GFN1-xTB (tight binding) gives trigonal AlGaP₂ (space group P3m1) (uniaxial [1-100] strain of -1%) a volume of 22 Å³/atom.

AM05 gives cubic AsCaO₃ (space group Fm-3m) a volume of 12 Å³/atom.

SevenNet-l3i5 (machine-learned potential) gives tetragonal Hf₂O₉SnSr₃ (space group P4/mmm) a volume of 14 Å³/atom.

GGA-PBE gives CdSnSSe (space group P4/mmm) a volume of 24 Å³/atom.

GGA-PBEsol predicts that TaLi2 (space group Cmmm) has a volume of 18 Å³/atom.

PET-MAD-S 1.6 (machine-learned potential) predicts that monoclinic Al₂GaInSb₄ (space group Cm) has a volume of 31 Å³/atom.

r²SCAN predicts that monoclinic K₆O₇Si₂ (space group P2₁/c) has a volume of 17 Å³/atom. Measurements on K6O7Si2 (P21/c) find a volume of 17.05 Å³/atom (diffraction).

PET-OMAD-S+D3(BJ) (machine-learned potential) gives monoclinic As₃In₄Sb (space group Cm) (uniaxial [100] strain of -0.8%) a volume of 29 Å³/atom.

CHGNet 0.3.0 (machine-learned potential) gives WO3 (space group Pm-3m) (-1% biaxial strain in the (110) plane) a volume of 14 Å³/atom. In the lab, unstrained WO3 (P21/c) shows a volume of 13.24 Å³/atom (diffraction).

PET-OMat-S (machine-learned potential) predicts that GaAl5P3As3 (space group Cm) has a volume of 22 Å³/atom.

GGA-PBEsol predicts that rhombohedral GaInNSb (space group R3m) (uniaxial [0001] strain of -0.8%) has a volume of 21 Å³/atom.

r²SCAN gives monoclinic Pb₂Se₃Sn₄Te₃ (space group P2/m) (pressure: 4 GPa) a volume of 29 Å³/atom.